| Crystal | Symmetry | System | Theory | Remark | Result | expt. |
|---|---|---|---|---|---|---|
| potassium scandium hafnium oxide KScHf2O6 | Amm2 | - | DFT-r2SCAN | doubtful | m_e* 2.24 mₑ | - |
| scandium gallium nitride Sc2GaN3 | I4/mmm | using the Sc2InN3 cell parameters | HSEsol | - | computed E_g^dir 1.690 eV | - |
| PbSi4C3Ge2 | R3m | - | r²SCAN+rVV10 | - | average DOS within approximately ±0.2 eV of the Fermi level 0.126 states/eV per atom | - |
| ruthenium niobium vanadium nitride Ru2NbVN4 | Cm | +2.4% (001) biaxial strain, out-of-plane dimension fixed | rev-vdW-DF2 | - | average DOS within approximately ±0.2 eV of the Fermi level 0.569 states/eV per atom | - |
| InGaAl8P10 | Cm | - | DFT-PBE | - | volume per atom 21.4 Å^3/atom | - |
| γ-indium(II) selenide | R3m | under uniaxial strain of +1% in the [0001] direction | optB88-vdW | without LO-TO splitting | highest Γ-point phonon frequency 216 1/cm | unstrained InSe (gamma (layered), R3m): highest zone-centre phonon = 227 cm⁻¹ (Raman) |
| Y3Sc5N8 | Cmm2 | - | DFT (LDA) | - | volume per atom 12.1 Å^3/atom | - |
| Ti3GaN4 | P3m1 | - | DFT-PBEsol | - | ρ 4.738 g/cm^3; mean distance to the closest neighbouring atom 1.954 Å; unit-cell edge length a 3.217 Å; unit-cell edge length c 10.53 Å; mean Ti-site bond distance (CN = 4) 1.976 Å | - |